{"compound": "rock-salt VC", "space_group": "Fm-3m", "method": "PET-MAD-S 1.6 (machine-learned potential)", "remark": "without LO-TO splitting", "highest zone-center phonon [cm-1]": 509}
{"compound": "CsAsF6", "space_group": "R-3", "method": "PET-OMAD-S (machine-learned potential)", "remark": "without LO-TO splitting", "highest zone-center phonon [cm-1]": 662}
{"compound": "potassium", "space_group": "Im-3m, #229", "lab value": "volume 71.77 Å³/atom (66 K, diffraction)", "method": "PBEsol", "volume [Å³/atom]": 70.9}
{"compound": "CdHgO₂", "space_group": "P4/mmm, #123", "system": "+0.8% biaxial strain in the (001) plane", "method": "PBE", "density of states within about 0.2 eV of the Fermi level [states/eV per atom]": 0.154, "mean Fermi velocity [10⁵ m/s]": 3.598, "energy relative to the unstrained cell [meV/atom]": 0.386, "mean in-plane stress, positive in tension [GPa]": 0.750}
{"compound": "MgMn₆Sn₆", "space_group": "P6/mmm, #191", "system": "no spin", "method": "r2SCAN", "volume [Å³/atom]": 16.2}
{"compound": "MoSe₄V", "space_group": "Pc, #7", "system": "on the lattice of ZrVSe4", "method": "PBEsol", "mean distance to the nearest neighbour [Å]": 2.534, "mean distance from the Mo site to its 7 nearest neighbours [Å]": 2.622}
{"compound": "vacancy-ordered double perovskite Rb2SnCl6", "space_group": "Fm-3m", "system": "-1.5% uniaxial strain along [110]", "method": "MACE-MPA-0 (machine-learned potential)", "energy relative to the unstrained cell [meV/atom]": 0.283, "uniaxial stress, positive in tension [GPa]": -0.198}
{"compound": "ferroelectric orthorhombic hafnium oxide", "system": "-0.8% uniaxial strain along [010]", "lab value": "unstrained HfO2 (monoclinic, P21/c): smallest direct gap 5.61 eV (powder, 300 K, diffuse reflectance)", "method": "SCAN", "calculated smallest direct gap [eV]": 5.071}
{"compound": "H₂KNaS₂", "space_group": "Pm, #6", "system": "-1.5% biaxial strain in the (001) plane, other dimensions held", "method": "r2SCAN", "lowest optical phonon at the zone centre (negative if imaginary) [cm⁻¹]": 63.60, "mean electronic relative permittivity": 2.925, "long-wavelength refractive index (mean over directions)": 1.710}
{"compound": "CoF₆K₂Zn", "space_group": "P4/mmm, #123", "method": "r2SCAN", "magnetic moment [μB/atom]": 0.00}
{"compound": "GeRu₅Si₄", "space_group": "R-3m, #166", "method": "PBE", "remark": "doubtful: it includes the strain energy of another functional's geometry", "formation energy [eV/atom]": -0.52}
{"compound": "AlAs₂Sc", "space_group": "P3m1, #156", "system": "at 4 GPa", "method": "r2SCAN", "calculated band gap [eV]": 1.83}
{"compound": "W2MoO9", "space_group": "Cmmm", "system": "at 7.5 GPa", "method": "PET-OMAD-S (machine-learned potential)", "volume [Å³/atom]": 14.4}
{"compound": "Zn6B2C3O3", "space_group": "Pmm2", "method": "optB86b-vdW", "density of states within about 0.4 eV of the Fermi level [states/eV per atom]": 0.179}
{"compound": "Cd₂Te₃Zn", "space_group": "I-4m2, #119", "method": "PBEsol", "calculated smallest direct gap [eV]": 0.750}
{"compound": "GeLaO₈SiTa", "space_group": "I-4m2, #119", "system": "-1.5% biaxial strain in the (100) plane", "method": "PBE", "remark": "doubtful", "electron effective mass [m_e]": 2.26}
{"compound": "CdCu₂O₄Sn", "space_group": "C2/m, #12", "system": "+0.75% biaxial strain in the (001) plane", "method": "r2SCAN", "energy relative to the unstrained cell [meV/atom]": 1.023, "mean in-plane stress, positive in tension [GPa]": 1.704}
{"compound": "BaO₆SrZr₂", "space_group": "P4/mmm, #123", "method": "PBEsol", "volume [Å³/atom]": 14.4}
{"compound": "TiVO4", "space_group": "Pmn21", "method": "PBEsol", "density [g/cm³]": 4.146, "mean distance to the nearest neighbour [Å]": 1.858, "lattice constant a [Å]": 2.885, "lattice constant b [Å]": 9.319, "lattice constant c [Å]": 4.851, "mean distance from the V site to its 6 nearest neighbours [Å]": 1.933}
{"compound": "AlLiO₆Sn₂", "space_group": "R3, #146", "method": "HSE06@PBE", "calculated band gap [eV]": 4.21}
{"compound": "Li4MgPbO4", "space_group": "C2/m", "method": "PBE+D3(BJ)", "remark": "doubtful: it includes the strain energy of another functional's geometry", "formation energy [eV/atom]": -1.78}
{"compound": "O₆RuSr₂Zr", "space_group": "P4/mmm, #123", "method": "r2SCAN", "density of states within about 0.2 eV of the Fermi level [states/eV per atom]": 0.177, "spin polarisation near the Fermi level [%]": -99.67, "largest spin moment on one atom [μB]": 1.474}
{"compound": "HfZrSnO6", "space_group": "P3m1", "method": "PBEsol", "electron effective mass [m_e]": 0.65}
{"compound": "rock salt sodium bromide", "space_group": "Fm-3m, #225", "system": "+3% uniaxial strain along [001]", "lab value": "NaBr (Fm-3m): highest zone-centre phonon 135 cm⁻¹ (film, far-infrared transmission)", "method": "r2SCAN+rVV10", "remark": "doubtful; without LO-TO splitting", "highest zone-center phonon [cm-1]": 141}